DFT results

Compound & Symmetry & System & Theory & Result & experimental value \\
\hline
L12 AuAg3 & - & - & GGA-PBEsol & Poisson's ratio (Hill average) 0.377; longitudinal speed of sound in a polycrystal 3.728 km/s; transverse speed of sound in a polycrystal 1.659 km/s; elastic Debye temperature 218.2 K & - \\
V4CN3 & No. 221 & under 7.5 GPa pressure & r²SCAN & Poisson's ratio (Hill average) 0.257; longitudinal speed of sound in a polycrystal 10.14 km/s; transverse speed of sound in a polycrystal 5.801 km/s; elastic Debye temperature 940.6 K & - \\
AlN (aluminum nitride) & No. 225 & - & r2SCAN+SOC & Poisson's ratio (Hill average) 0.162; longitudinal speed of sound in a polycrystal 12.06 km/s; transverse speed of sound in a polycrystal 7.659 km/s; elastic Debye temperature 1243 K & AlN (P63mc): Poisson's ratio 0.237 (ceramic), longitudinal speed of sound 11 km/s, transverse speed of sound 6.27 km/s (ceramic, density 3.23 g/cm3), Debye temperature 1150 K (298 K) \\
rock-salt ScP & Fm-3m & - & LDA & Poisson's ratio (Hill average) 0.236; longitudinal speed of sound in a polycrystal 7.565 km/s; transverse speed of sound in a polycrystal 4.445 km/s; elastic Debye temperature 563.9 K & - \\
Cr3Si-type Ta3Si & - & - & r²SCAN & Poisson's ratio (Hill average) 0.325; longitudinal speed of sound in a polycrystal 4.713 km/s; transverse speed of sound in a polycrystal 2.401 km/s; elastic Debye temperature 314.2 K & - \\
Si (silicon) & - & - & GGA-PBE & Poisson's ratio (Hill average) 0.212; Vickers hardness (empirical estimate) 9.607 GPa; longitudinal speed of sound in a polycrystal 8.728 km/s; transverse speed of sound in a polycrystal 5.274 km/s; elastic Debye temperature 635.4 K & Poisson's ratio 0.23 (polycrystal), Knoop hardness 1150 kgf/mm² (diamond, 300 K), longitudinal speed of sound 9 km/s (293 K), transverse speed of sound 5.5 km/s, Debye temperature 625 K (diamond type) \\
CsCl-type IrAl & - & - & LDA & Poisson's ratio (Hill average) 0.326; longitudinal speed of sound in a polycrystal 5.359 km/s; transverse speed of sound in a polycrystal 2.723 km/s; elastic Debye temperature 384.4 K & - \\
K2WCl6 (potassium hexachlorotungstate(IV)) & No. 225 & - & GGA-PBE & Poisson's ratio (Hill average) 0.288; longitudinal speed of sound in a polycrystal 2.569 km/s; transverse speed of sound in a polycrystal 1.401 km/s; elastic Debye temperature 153.6 K & - \\
cubic double perovskite Ba2CaMoO6 & - & - & LDA & Poisson's ratio (Hill average) 0.262; longitudinal speed of sound in a polycrystal 6.339 km/s; transverse speed of sound in a polycrystal 3.601 km/s; elastic Debye temperature 493.0 K & - \\
SnSTe & F-43m & - & GGA-PBEsol & Poisson's ratio (Hill average) 0.398; longitudinal speed of sound in a polycrystal 2.866 km/s; transverse speed of sound in a polycrystal 1.180 km/s; elastic Debye temperature 131.0 K & - \\
Ru (ruthenium) & No. 225 & - & GGA-PBEsol & Poisson's ratio (Hill average) 0.248; longitudinal speed of sound in a polycrystal 7.043 km/s; transverse speed of sound in a polycrystal 4.074 km/s; elastic Debye temperature 567.3 K & Ru (P63/mmc): longitudinal speed of sound 6.534 km/s (298 K); Ru (hcp, P63/mmc): Poisson's ratio 0.25, transverse speed of sound 3740 m/s; Ru (hexagonal, P63/mmc): Debye temperature 600 K (approximate) \\
zinc-blende ZnS & F-43m & - & revPBE & Poisson's ratio (Hill average) 0.285; longitudinal speed of sound in a polycrystal 5.229 km/s; transverse speed of sound in a polycrystal 2.866 km/s; elastic Debye temperature 347.1 K & Poisson's ratio 0.29 (sphalerite, CVD material), longitudinal speed of sound 5.36 km/s (sphalerite), transverse speed of sound 2.78 km/s (from the shear modulus and density), Debye temperature 340 K (β (cubic), single crystal) \\
NaAu2 & No. 227 & under 2.5 GPa pressure & GGA-PBEsol & Poisson's ratio (Hill average) 0.340; longitudinal speed of sound in a polycrystal 3.545 km/s; transverse speed of sound in a polycrystal 1.744 km/s; elastic Debye temperature 216.5 K & - \\
MgS & F-43m & - & r²SCAN & Poisson's ratio (Hill average) 0.343; longitudinal speed of sound in a polycrystal 6.544 km/s; transverse speed of sound in a polycrystal 3.201 km/s; elastic Debye temperature 378.1 K & - \\
Sc3SnN & No. 221 & - & GGA-PBE & Poisson's ratio (Hill average) 0.214; longitudinal speed of sound in a polycrystal 6.473 km/s; transverse speed of sound in a polycrystal 3.905 km/s; elastic Debye temperature 491.9 K & - \\
inverse perovskite Sc3AlN & - & - & GGA-PBEsol & Poisson's ratio (Hill average) 0.188; longitudinal speed of sound in a polycrystal 8.284 km/s; transverse speed of sound in a polycrystal 5.134 km/s; elastic Debye temperature 658.6 K & - \\